Compound & Space group & System & experimental value & Functional & Remark & Result \\
\hline
vanadium silver oxide (V2Ag5O6) & P-31m & - & - & r²SCAN & - & magnetic moment 0.14 μB per atom \\
calcium hafnium tin chloride (Ca2Hf2SnCl5) & Immm & - & - & SCAN & - & calculated band gap Eg 0.00 eV \\
wurtzite CdSe & P63mc & - & volume = 28.05 Å³/atom (diffraction) & SCAN & - & cell volume per atom 28.7 A^3/atom \\
PtVSi & P63/mmc & +0.75% biaxial strain in the (0001) plane & - & GGA-PBEsol & - & unit cell dimension a 4.234 Å; lattice parameter c 5.257 Å; ρ 11.15 g/cc; average nearest-neighbor distance ⟨dNN⟩ 2.506 Å; min. Si–1NN distance 2.445 Å; maximum first-shell Si–neighbour separation r_max 2.776 Å \\
GeSi2N4 & Pm & -2% uniaxial strain along [001] & - & GGA-PBE & - & cell volume per atom 11.2 A^3/atom \\
Mo8CoSi2Sb4 & I-42m & - & - & GGA-PBE & - & unit cell dimension a 10.06 Å; lattice parameter c 4.917 Å \\
chromium niobium molybdenum nitride (Cr2NbMoN4) & P3m1 & +1.5% biaxial strain in the (0001) plane & - & GGA-PBEsol & - & DOS near EF (about ±0.2 eV) 0.517 states/eV per atom; ΔE vs. the undeformed cell 8.706 meV atom⁻¹; average in-plane stress (σxx + σyy)/2 (tensile > 0) 10.12 GPa \\
Sn2Ge3SiN8 & Cm & - & - & GGA-PBEsol & doubtful & static dielectric constant κ 17.0 \\
K2O6BrCl & R3m & +3.6% uniaxial strain along [1-100] & - & GGA-PBEsol & - & mean transverse strain ε_trans -1.189 % \\
CuBiAsCl & P3m1 & - & - & PET-MAD-S 1.6+D3(BJ) (machine-learned potential) & without LO-TO splitting & highest-frequency Γ mode without LO–TO splitting 250 1/cm \\
LiBr2F & P4/mmm & - & - & GGA-PBEsol & - & cell volume per atom 21.6 A^3/atom \\
Sr2HfTiO6 & Amm2 & +3.6% shear strain between [001] and [100] & - & DFT-LDA & doubtful & orientationally averaged effective hole mass (harmonic average) 1.335 mₑ \\
cadmium mercury telluride (CdHgTe2) & R3m & - & - & GGA-PBEsol & - & cell volume per atom 34.4 A^3/atom \\
Al4SbAs3 & P-43m & - & - & PBE+D3(BJ) & - & orientationally averaged effective hole mass (harmonic average) 0.191 mₑ \\
Sn5SiGe6 & P3m1 & +1% biaxial strain in the (11-20) plane & - & GGA-PBEsol & - & unit cell dimension a 4.247 Å; lattice parameter c 21.38 Å; ρ 5.307 g/cc; average nearest-neighbor distance ⟨dNN⟩ 2.563 Å; min. Si–1NN distance 2.536 Å; maximum first-shell Si–neighbour separation r_max 2.606 Å \\
Ge4SSe3 & Cc & - & GeS0.25Se0.75 (alloy, Pnma): band gap = 1.27 eV (nanostructure, diffuse reflectance) & r2SCAN+rVV10 & - & calculated band gap Eg 1.09 eV \\